ordered ZnSe0.4Te0.6 (space group C2/m, No. 12) by PBEsol (remark: doubtful: it includes the strain energy of another functional's geometry) -> formation enthalpy -0.24 eV per atom
AgBiPCl (space group Pmn21) by PBE+D3(BJ) -> longest Bi–X distance (X = first-shell neighbor) 3.199 Å
LiF by PBE -> static εr 10.7 [expt.: static permittivity 9.3 (NaCl structure, single crystal, 298 K)]
CsRbYTlCl6 (space group F-43m, No. 216) by rev-vdW-DF2 -> CBM effective mass 0.70 m_e
Sn3Se4S2, 2D slab, uniaxially strained in-plane by +1%, normal to a shortest lattice vector by PBE -> CBM effective mass 0.35 m_e
umangite (Cu3Se2), +6.75% [001]/[110] shear strain by PBEsol (remark: doubtful) -> σ_shear 1.695 GPa
LaHg2 (space group P6/mmm, No. 191), (0001) in-plane biaxial strain of -3% by r2SCAN -> atomic volume 26.3 Å3/atom [expt.: unstrained LaHg2 (P6/mmm): volume 25.83 Å³/atom (diffraction)]
MnPtGe (space group P63/mmc, No. 194) by AM05 -> density of states within about 0.2 eV of the Fermi energy 0.648 states/eV per atom, spin polarization ratio near the Fermi energy -28.86 %, largest local spin magnetic moment μ_spin 3.524 μB
SnGeO4 (space group Cmmm) by PET-OMat-S+D3(BJ) (machine-learned potential) (remark: without LO-TO splitting) -> highest optical phonon frequency at Γ 759 cm-1
GeSiN2O (space group Cc, No. 9) by MACE-MPA-0 (machine-learned potential) -> atomic volume 13.2 Å3/atom
LiCdPtSn (space group F-43m, No. 216) by LDA -> C44 63.11 GPa, ν (Hill average) 0.359
Mn2IrCu (space group Pmmm, No. 47), +2.4% strain applied along the [100] axis by PBE -> calculated bandgap 0.00 eV
GeSi4C4Sn (space group P3m1), -2% biaxial strain in the (10-10) plane by MACE-MPA-0 (machine-learned potential) -> atomic volume 13.1 Å3/atom
PbSn2C3 (space group P3m1, No. 156) by PBE -> atomic volume 17.7 Å3/atom
ordered Al0.25Ga0.75P (space group P-43m, No. 215), (001) in-plane biaxial strain of +2.4% by r2SCAN -> CBM effective mass 0.31 m_e
ordered Mg0.75Zn0.25O (space group Cmmm, No. 65), (001)-plane biaxial strain: -3%, cell clamped out of plane by MACE-MPA-0 (machine-learned potential) (remark: without LO-TO splitting) -> highest optical phonon frequency at Γ 580 cm-1
SnSSe (space group P-3m1, No. 164) by PBE+D3(BJ) -> arithmetic mean of the Voigt and Reuss shear moduli 21.26 GPa, aggregate Young's modulus Y (VRH) 52.98 GPa, C11 113.1 GPa, C12 30.97 GPa, C13 15.41 GPa
In2Al2AsPSb2 (space group Pmm2, No. 25), -3% strain applied along the [100] axis by PBE -> ΔE vs. the undeformed cell 5.987 meV/atom, uniaxial stress σ (positive in tension) -2.076 GPa
Ta2NbMoC4 (space group C2/m, No. 12) by PBEsol -> atomic volume 10.8 Å3/atom
MoS2, 2D slab, ε_biax = +0.5% in plane by PBEsol -> electron affinity χ 4.26 eV
HfZrTi2O8 (space group Pmm2, No. 25) by HSEsol -> calculated minimum direct energy gap 3.758 eV
HfZrS4 (space group P2/m) by HSE06@PBE -> calculated bandgap 1.64 eV
rock-salt ZrN by PET-OMat-S (machine-learned potential) -> arithmetic mean of the Voigt and Reuss shear moduli 129.1 GPa, aggregate Young's modulus Y (VRH) 328.1 GPa, C11 485.1 GPa, C12 115.6 GPa, C44 101.2 GPa, ν (Hill average) 0.271 [expt.: shear modulus 160 GPa, Young's modulus 510 GPa (fcc), C11 471 GPa (rock salt), C12 88 GPa (rock salt), C44 138 GPa (295 K, neutron scattering), Poisson's ratio 0.25]
Cr3P (space group I-4, No. 82), (001) in-plane biaxial strain of +0.5% by PBE (remark: doubtful: the average over energy may be far from the value at the Fermi level itself, and can even change the other way) -> density of states within about 0.4 eV of the Fermi energy 1.006 states/eV per atom
GeO, 2D slab by HSE06@PBE -> ionization energy 6.47 eV
CaGa2Si2 (space group P4mm) by PET-OMat-S (machine-learned potential) -> formation enthalpy -0.05 eV per atom
Ge2FeVO6 (space group C2/c, No. 15) by PBE+U -> atomic volume 12.0 Å3/atom
Na2Mg2CS (space group P4mm, No. 99) by SevenNet-l3i5 (machine-learned potential) -> formation enthalpy -0.26 eV per atom
Ga5SbP6 (space group P3m1, No. 156) by r2SCAN+D3(BJ) -> density of states within about 0.4 eV of the Fermi energy 0.245 states/eV per atom
BeCl2 (space group P-3m1) by LDA -> formation enthalpy -1.43 eV per atom [expt.: BeCl2 (phase not stated): formation enthalpy -490.4 kJ/mol (298.15 K)]
CdFeOS (space group R3m, No. 160), uniaxial [0001] strain of -1.5%, laterally clamped by PBEsol -> nearest-neighbor distance averaged over all atoms 2.290 Å, minimum first-shell distance around Fe 2.228 Å, longest Fe–X distance (X = first-shell neighbor) 2.357 Å
NbVO5 (space group Cm, No. 8) by B3LYP -> calculated minimum direct energy gap 3.635 eV